Computed values

Formula & Space group & System & Theory & Remark & Highest Γ-point phonon frequency [cm⁻¹] & expt. \\
\hline
Au$_{2}$CrO$_{2}$ & P$\bar{3}$m1 & - & r²SCAN & without LO-TO splitting & 576 & - \\
Na3PO4 & I-42m & - & r²SCAN & without LO-TO splitting & 1003 & - \\
cubic perovskite LaFeO$_{3}$ & - & - & GGA-PBEsol & doubtful; without LO-TO splitting & 635 & LaFeO3 (Pnma): highest zone-centre phonon 642 cm⁻¹ (at 80 K, by Raman scattering, on a powder) \\
Ti$_{4}$ZnInN$_{2}$ & P$\bar{6}$m2 & - & r²SCAN & without LO-TO splitting & 592 & - \\
Ga$_{3}$Al$_{2}$P$_{2}$Sb$_{3}$ & R3m & in the Ga$_{3}$Al$_{2}$As$_{2}$Sb$_{3}$ lattice & HSE & without LO-TO splitting & 414 & - \\
NbIrCo & P63/mmc & - & r²SCAN & without LO-TO splitting & 247 & - \\
Hf$_{3}$NbAl$_{2}$ & P$\bar{3}$m1 & - & MACE-MPA-0 (machine-learned potential) & without LO-TO splitting & 308 & - \\
Sn$_{5}$Ge$_{2}$Si$_{3}$ & R3m & - & GFN1-xTB (tight binding) & without LO-TO splitting & 361 & - \\
VGaO$_{3}$ & R$\bar{3}$ & - & CHGNet 0.3.0 (machine-learned potential) & without LO-TO splitting & 571 & - \\
Ba$_{2}$CuAgGe$_{6}$ & Amm2 & - & GGA-PBEsol & without LO-TO splitting & 209 & - \\
LiYLuF$_{7}$ & Amm2 & - & GGA-PBEsol & without LO-TO splitting & 524 & - \\
ZrTiV2Si2 & P4mm & - & r²SCAN & without LO-TO splitting & 406 & - \\
CaAl2O4 & P6322 & - & MACE-MPA-0 (machine-learned potential) & without LO-TO splitting & 1051 & - \\
HfSnSe$_{2}$Te$_{2}$ & P3m1 & - & rVV10 & without LO-TO splitting & 201 & - \\
black phosphorus (P) & - & - & LDA & without LO-TO splitting & 456 & highest zone-centre phonon 467 cm⁻¹ (orthorhombic A17 black phosphorus, Raman) \\
CsSr$_{2}$O$_{6}$I & R$\bar{3}$ & - & LDA & without LO-TO splitting & 664 & - \\
Au$_{2}$CaSiTe$_{4}$ & I$\bar{4}$2m & - & r²SCAN & without LO-TO splitting & 337 & - \\
AgAuCuTaTe$_{4}$ & P222 & - & PET-MAD-S 1.6 (machine-learned potential) & without LO-TO splitting & 208 & - \\
L12 MnNi3 & Pm-3m & -1% uniaxial strain along [001] & r²SCAN & without LO-TO splitting & 303 & - \\
TiSn & P6$_{3}$/mmc & - & HSE & without LO-TO splitting & 269 & - \\
MgRuO$_{4}$ & Pnc2 & biaxial ε$_{∥}$ = +1.6%, (001) plane & r²SCAN & without LO-TO splitting & 710 & - \\
Hf$_{4}$C$_{3}$N & Cmmm & - & MACE-MPA-0 (machine-learned potential) & without LO-TO splitting & 677 & - \\
Mg2Ga2O5 & R3m & - & MACE-MPA-0+D3(BJ) (machine-learned potential) & without LO-TO splitting & 641 & - \\
La3Au3SbP2H3 & R3 & on the lattice of La3Au3SbAs2H3 & GGA-PBEsol & without LO-TO splitting & 1187 & - \\
TaAlCo$_{4}$ & F$\bar{4}$3m & - & PET-OMat-S (machine-learned potential) & without LO-TO splitting & 389 & - \\
CaGe & Cmcm & biaxial ε$_{∥}$ = -1.5%, (001) plane & MACE-MPA-0 (machine-learned potential) & without LO-TO splitting & 223 & - \\
NiSi$_{2}$ & Fm$\bar{3}$m & +2.25% [110]/[001] shear strain & HSE & without LO-TO splitting & 343 & - \\
Mg$_{2}$Cu$_{3}$P & R$\bar{3}$m & in the Mg$_{2}$Cu$_{3}$As lattice & GGA-PBEsol & without LO-TO splitting & 281 & - \\
SrSnO3 & R-3 & - & GGA-PBEsol & without LO-TO splitting & 594 & - \\
PdGeS$_{4}$ & P2/m & at 8 GPa & optPBE-vdW & without LO-TO splitting & 353 & - \\
Heusler Co$_{2}$MnGa & Fm$\bar{3}$m & biaxial ε$_{∥}$ = -2%, (111) plane & GGA-PBEsol & without LO-TO splitting & 295 & Co2MnGa (Fm-3m): highest zone-centre phonon 260 cm⁻¹ (film, room-temperature infrared reflectance and transmittance) \\
Cs$_{2}$CdSnBr$_{6}$ & Fm$\bar{3}$m & - & WC & without LO-TO splitting & 170 & - \\